{"compound": "Ce3GeO8", "space_group": "I-42m", "method": "DFT-r2SCAN", "volume [Å³ per atom]": 13}
{"compound": "CuTiO3", "space_group": "P-1", "method": "r2SCAN+U", "volume [Å³ per atom]": 11}
{"compound": "LaGaTeO6", "space_group": "P312", "method": "DFT-r2SCAN", "volume [Å³ per atom]": 13}
{"compound": "Al2CTe", "space_group": "I-42d", "method": "r2SCAN+rVV10", "volume [Å³ per atom]": 19}
{"compound": "bixbyite In2O3", "space_group": "Ia-3", "method": "r2SCANh", "volume [Å³ per atom]": 13, "experimental value": "volume = 12.94 Å³/atom (diffraction)"}
{"compound": "Y3U2Ru4", "space_group": "C2/m", "method": "DFT-r2SCAN", "volume [Å³ per atom]": 22}
{"compound": "Ni4AlSi3", "space_group": "R3", "method": "DFT-PBEsol", "volume [Å³ per atom]": 11}
{"compound": "RbLuMgS3", "space_group": "Cmcm", "method": "DFT-r2SCAN", "volume [Å³ per atom]": 26}